Ti₃C₂ (R3̄m) by TM -> V/N 12.0 A^3/atom
hcp elemental rubidium (P6₃/mmc) by r²SCAN -> V/N 95.5 A^3/atom; vs measured: Rb (Im-3m): volume 88.14 Å³/atom (77 K, diffraction)
4H-carborundum, biaxially strained by +3% in the (101̄0) plane by GFN1-xTB (tight binding) -> V/N 11.8 A^3/atom; vs measured: unstrained SiC (R3m): volume 10.33 Å³/atom (diffraction)
Na3Sr3P2Sb (P-62m) by PET-OMAD-S (machine-learned potential) -> V/N 26.6 A^3/atom